First-principles data

[rSCAN] cubic perovskite BaZrO3, biaxially strained by +1.2% in the (110) plane: calculated Eg^dir = 3.800 eV [observed: unstrained BaZrO3 (cubic perovskite, Pm-3m): smallest direct gap 4.86 eV (UV-visible transmittance)]